Calculated properties

compound  symmetry  case  experimental value  functional  calculated max. energy gap near E$_F$ [eV]  calculated energy of the lowest unoccupied state relative to the highest occupied state [eV]
Sc$_2$Zn$_3$O$_6$  R3m  neutral Zn vacancy (VZn) (site 2 of 3), supercell size: 44 atoms  -  DFT (r2SCAN)  2.306  0.211
4H-tin(IV) sulfide  -  Rh on the Sn site (RhSn), substitution level 1/8  undoped SnS2 (4-layer polytype, P63mc): band gap 2.22 eV (optical absorption)  hybrid DFT (HSE06)  1.428  0.000